Simulation summary

crystal, symmetry, case, experimental value, theory, remark, result
InAlO3, Cm, -2% biaxial strain in the (001) plane, -, revPBE+D3, -, "energy relative to the unstrained cell 5.078 meV/atom; mean in-plane stress, positive in tension -3.527 GPa"
ordered InP₀.₅As₀.₅, "P4̄m2, No. 115", "(100) biaxial strain, ε = +1%", -, GFN1-xTB (tight binding), -, "energy relative to the unstrained cell 1.564 meV/atom; mean in-plane stress, positive in tension 0.918 GPa"
PtSi₂C₂Sn, "P3m1, No. 156", -, -, DFT (PBEsol), doubtful: the gap is so narrow that the bands may be crossed or inverted, computed smallest direct gap 0.371 eV
Na₂Li₂OTe, "R3̄m, No. 166", -, -, MACE-MPA-0 (machine-learned potential), -, lowest optical phonon at the zone centre (negative if imaginary) -242.5 cm⁻¹
VMoSe₂Te₂, "P3m1, No. 156", -, -, rev-vdW-DF2, -, net moment 0.13 μB per atom
ordered FeSe₀.₂₅Te₀.₇₅, "P4mm, No. 99", "-4.5% [100] uniaxial strain, lateral dimensions fixed", -, PBE+D3(BJ), -, net moment 0.99 μB per atom
CsCl-type IrAl, -, -, -, AM05, -, bulk modulus 251 GPa
ordered Mg₀.₅Hg₀.₅Se, "P3m1, No. 156", -, -, PET-MAD-S 1.6 (machine-learned potential), -, volume 28.1 Å³ per atom
RuNiAg2, R3m, -, -, MACE-MPA-0 (machine-learned potential), -, energy of formation 0.28 eV per atom
ordered Sn₀.₅Ge₀.₄Si₀.₁, "Cm, No. 8", -, -, DFT-LDA, doubtful: it includes the strain energy of another functional's geometry, energy of formation 0.06 eV per atom
BeIn₂P₂S, "P6̄m2, No. 187", -, -, SevenNet-0 (machine-learned potential), -, energy of formation -0.06 eV per atom
ordered W₀.₅Mo₀.₅N, "P6̄m2, No. 187", shear strain of +1.8% between the [112̄0] and [0001] directions, -, DFT (PBEsol), -, density of states within about 0.2 eV of the Fermi level 0.445 states/eV per atom
Pt2GeSi, Pmc21, -3% biaxial strain in the (001) plane, -, r2SCAN meta-GGA, -, "density of states within about 0.2 eV of the Fermi level 0.249 states/eV per atom; energy relative to the unstrained cell 23.49 meV/atom; mean in-plane stress, positive in tension -7.769 GPa"
praseodymium chromium gallium carbide PrCr₂GaC, "Cmcm, No. 63", -, -, DFT (PBE), -, energy of formation -0.07 eV per atom
TiSiC2, R3m, -, -, MACE-MPA-0 (machine-learned potential), -, lowest optical phonon at the zone centre (negative if imaginary) 137.2 cm⁻¹
ordered Cs₀.₅Rb₀.₅F, "P4/mmm, No. 123", -, -, DFT (PBEsol), without LO-TO splitting, top optical phonon 158 cm⁻¹
ZrSiC₂, "P6₃mc, No. 186", -, -, DFT (PBEsol), -, lowest optical phonon at the zone centre (negative if imaginary) 42.08 cm⁻¹
lanthanum hexaboride (LaB₆), "Pm3̄m, No. 221", shear strain of +4.5% between the [110] and [001] directions, -, DFT (PBE), -, lowest optical phonon at the zone centre (negative if imaginary) 159.5 cm⁻¹
magnesium indium hafnium oxide MgIn₂HfO₆, "P3̄m1, No. 164", "+2.25% [112̄0] uniaxial strain, lateral dimensions fixed", -, DFT (PBEsol), without LO-TO splitting, top optical phonon 650 cm⁻¹
titanium vanadium oxide TiVO₄, "I4̄m2, No. 119", "(110) in-plane biaxial strain of +2%, no out-of-plane cell relaxation", -, PBEsol+U, -, density of states within about 0.2 eV of the Fermi level 0.579 states/eV per atom; spin polarisation near the Fermi level 100 %; largest spin moment on one atom 1.134 μB
Sn₂N₂S, "P6₃/mmc, No. 194", -, -, PET-OMAD-S (machine-learned potential), -, energy of formation 0.11 eV per atom
zirconium(IV) sulfide (ZrS₂), -, "two-dimensional (2D) nanosheet, ε_biax = +3% in plane", -, DFT (PBEsol), -, "energy relative to the unstrained cell 22.69 meV/atom; mean in-plane stress, positive in tension 3.264 N/m"
double perovskite Cs₂CuBiCl₆, "Fm3̄m, No. 225", at 4 GPa, -, PBE+D3, without LO-TO splitting, top optical phonon 305 cm⁻¹
Cu, Fm-3m, -, volume = 11.81 Å³/atom (diffraction), DFT-LDA, -, volume 10.9 Å³ per atom
ordered Ge₀.₄Si₀.₆, "R3m, No. 160", "(0001) biaxial strain, ε = +2%", -, Tersoff (force field), -, "energy relative to the unstrained cell 10.33 meV/atom; mean in-plane stress, positive in tension 3.820 GPa"
tantalum tungsten nitride Ta₃WN₄, "Imm2, No. 44", "(010) biaxial strain, ε = -1%", -, r2SCAN meta-GGA, -, longest distance from Ta to its first shell of neighbours 2.223 Å; strain normal to the (010) plane 0.472 %
indium gallium phosphide In₅GaP₆, "Pm, No. 6", uniaxial [010] strain of -4.5%, -, HSE06@PBE, -, computed smallest direct gap 1.330 eV
yttrium niobate (YNbO₄), "P4̄m2, No. 115", -, -, SCAN, doubtful, mean electron mass 0.70 electron masses
molybdenum cobalt phosphide MoCoP₂, "P3̄m1, No. 164", -, -, MACE-MPA-0 (machine-learned potential), -, shear modulus (Hill average) 101.2 GPa; Young's modulus (Hill average) 264.7 GPa; elastic constant C11 312.6 GPa; elastic constant C12 192.2 GPa; elastic constant C13 157.3 GPa; elastic constant C33 432.5 GPa
PdIn, Pm-3m, -, "band gap = 0 eV (B2, a metal, no gap)", LAK, -, computed band gap 0.00 eV
As₅P₃O₁₂, "P1, No. 1", -, -, PBE+D3(BJ), doubtful, mean distance from the P site to its 3 nearest neighbours 1.648 Å
La3Al3N2O6, Cm, +3% uniaxial strain along [010], -, DFT (PBEsol), -, longest distance from La to its first shell of neighbours 2.652 Å; mean transverse strain -0.866 %